With DFT (PBEsol), we obtain for the (11-20) surface of ZrSiC2 (R3m) (4.9 Å film) a γ_surf of 1.77 J m⁻².
With DFT-LDA, we obtain for a 2D slab of ordered Sn0.5Ge0.5HfO3 (remark: doubtful) an ionization potential of 6.13 eV.
Calculations on orthorhombic CoCuSi2 (Pmc21, orthorhombic) with r2SCAN meta-GGA yield an electronic density of states near the Fermi level (within about 0.2 eV) of 0.274 states/eV per atom.
With PBE+D3(BJ), we obtain for tetragonal ordered Cd0.5Hg0.5I2 (P-4m2, tetragonal) a theoretical largest energy gap near the Fermi level of 1.455 eV and a theoretical gap between the highest occupied and lowest unoccupied levels of 1.455 eV.
With DFT (PBEsol), we obtain for Co2Si-type Ni2Ge an electronic density of states near the Fermi level (within about 0.4 eV) of 0.501 states/eV per atom.
With r2SCAN meta-GGA, we obtain for orthorhombic ordered In0.6Ga0.4As (100) (Imm2, orthorhombic) (8.4 Å thin film) an ionization potential of 5.19 eV.
With PBEsol+D3(BJ), we obtain for rhombohedral In2Te3 (R-3m, rhombohedral) an electronic density of states near the Fermi level (within about 0.2 eV) of 0.275 states/eV per atom.
Calculations on BaSrF4 (R-3m) with DFT-LDA yield an electron effective mass m* of 0.49 m_e.
With DFT (PBEsol), we obtain for trigonal SnSi2Ge3 (11-20) (P3m1, trigonal) (4.1-Å-thick slab passivated with hydrogen) an ionization potential of 4.95 eV.
With DFT-LDA, we obtain for fluorite-type LaH2 (110) (Fm-3m, cubic) (7.9 Å thin film) (remark: doubtful: it includes the strain energy of another functional's geometry) a γ_surf of 1.03 J m⁻².
Calculations on orthorhombic Ta2NbGe6 (001) (C222, orthorhombic) (20.4 Å thin film) with DFT (PBE) yield a mean nearest-neighbour distance of 2.641 Å, a z_max − z_min of the slab's atomic positions of 18.61 Å and a shortest interatomic distance of 2.568 Å.
Calculations on a 2D slab of trigonal PtAsF (P3m1, trigonal) (2 layers thick) with rev-vdW-DF2 (remark: doubtful: the gap is so narrow that the bands may be crossed or inverted) yield a theoretical band gap Eg of 0.13 eV.
Calculations on In replacing Li in orthorhombic LiB4Ge (Pmmm, orthorhombic) (1 of 4 replaced) with PBE+D3 (remark: doubtful: it includes the strain energy of another functional's geometry) yield a substitution energy of 1.53 eV.
Calculations on orthorhombic ordered Sn0.5Si0.5O2 (100) (Pmn21, orthorhombic) (7.5 Å thin film) with PBE+D3(BJ) (remark: doubtful: the cell's symmetry or starting geometry may have kept it from a lower structure) yield a conduction band minimum below the vacuum level of 6.03 eV.
Calculations on Ca substituting for Y in Y2ScGaN4 (R-3m) (1 in 8) with PET-MAD-S 1.6+D3(BJ) (machine-learned potential) yield a substitution energy of 1.94 eV.
Calculations on the (100) surface of Ni2CuSn (Ama2) (6.4 Å film) with DFT (PBEsol) yield a mean nearest-neighbour distance of 2.538 Å, a z_max − z_min of the slab's atomic positions of 4.620 Å and a shortest interatomic distance of 2.488 Å.
Calculations on a 2D slab of rhombohedral Sb2Te3 (R-3m, rhombohedral) (1 layer thick) with HSE06 hybrid DFT yield an ionization potential of 5.11 eV.
With DFT (PBE), we obtain for Ti substituting for Nb in δ′-NbN (P63/mmc) (25% Ti) an electronic density of states near the Fermi level (within about 0.4 eV) of 0.321 states/eV per atom.
With DFT (PBE), we obtain for a neutral Zr-on-Hf antisite (site 3 of 3) in rhombohedral Hf3ZrCN3 (R3m, rhombohedral) (32 atoms per supercell, pure elements as reference) a formation energy E_f of 0.10 eV.
With DFT (PBE), we obtain for a neutral O vacancy in 3R-CuScO2 (28 atoms per supercell, pure elements as reference) (remark: doubtful: it includes the strain energy of another functional's geometry) a formation energy E_f of 4.96 eV.
With PW91, we obtain for a (100) thin film of PdSn (roughly 9 Å in thickness, outermost Sn sites occupied by Ge) an electronic density of states near the Fermi level (within about 0.2 eV) of 0.418 states/eV per atom.
With rev-vdW-DF2, we obtain for a 2D slab of 2H-MoTe2 (P63/mmc, hexagonal) (4 layers thick) a conduction band minimum below the vacuum level of 4.19 eV. When MoTe2 (P63/mmc) is measured, the electron affinity is 4.14 eV (film, 5.6 nm, UPS valence edge combined with the Tauc gap).
Calculations on As replacing Si in orthorhombic TiGeSi (F222, orthorhombic) (1 of 12 replaced) with DFT (PBEsol) yield a substitution energy of -0.07 eV.
Calculations on CoCu5 (P2/m) with DFT (PBEsol) yield a shortest interatomic distance of 2.473 Å.